{"compound": "C6H3ClN2O4", "space_group": "P2_12_12_1", "method": "r2SCAN+rVV10", "volume [Å³ per atom]": 11.6, "lab value": "volume 12.14 Å³/atom (150 K, diffraction)"}